First-principles data

Formula; Symmetry; Case; Method; Remark; net magnetization [μ_B/atom]; measured
VHI; P6_3/mmc; -; BLYP; -; 1.00; -
L21 MnPd2Sb; -; +1.6% uniaxial strain along [001]; LDA; -; 1.05; unstrained MnPd2Sb (L2_1 Heusler, Fm-3m): saturation moment per atom = 1.1 μB
FeAl; Pm-3m; +2% biaxial strain in the (001) plane; r2SCAN; -; 0.98; -
KVSe2; R3m; -; rSCAN; -; 0.50; -
Ca2NiVO6; Fm-3m; -; r2SCAN; -; 0.10; -
dicobalt boride; I4/mcm; -; LDA; -; 0.51; saturation moment per atom = 0.507 μB (printed per 3d atom)
full-Heusler Co2MnSi; -; -; r2SCAN; -; 1.25; saturation moment per atom = 1.268 μB (L2_1 full Heusler, 4 K, neutron diffraction)
triclinic nickel(II) metavanadate; -; -; PBE+U; -; 0.22; -
TiNi3; Pm-3m; on the lattice of FeNi3; PBE; -; 0.00; -
Co3Pt2Mn2; I4/mmm; -; PBE; -; 0.74; -
Mn2Fe3; Fmmm; -; optB88-vdW; -; 1.55; -
BaSrVSnO6; P3m1; -; PBE; -; 0.10; -
CoVBiO6; P42nm; -; r2SCAN; -; 0.46; -
Fe5Co3Pt2; P4/mmm; -; PBE; -; 1.91; -
TmNi2B2C; I4/mmm; +1.5% shear strain between [001] and [100]; PBE; -; 0.24; -
Sr2IrNiO6; I4/m; -; revTPSS; -; 0.50; -
isoferroplatinum (Pt3Fe); -; -; MS2; not the ground state; 1.10; Fe0.25Pt0.75 (alloy, Fm-3m): saturation moment per atom = 0.94 μB (4.2 K, magnetization)
MnPbO4; Cmmm; -; PBE+U; -; 0.50; -
Li3Fe4CoO8; P-1; -; PBE+U; -; 0.25; -
Co4GePt; P-6m2; on the lattice of Co4GeSi; optB86b-vdW; -; 0.77; -
LaCrTeO6; P-31c; +2.25% uniaxial strain along [11-20]; HSE06; -; 0.33; -
FePtNi6; P4/mmm; +1.12% shear strain between [100] and [001]; PBE; -; 0.88; -
CrTiNbN3; P-3m1; -; rSCAN; -; 0.39; -
MnRu3Sn6; P-4c2; -; PBE; -; 0.00; -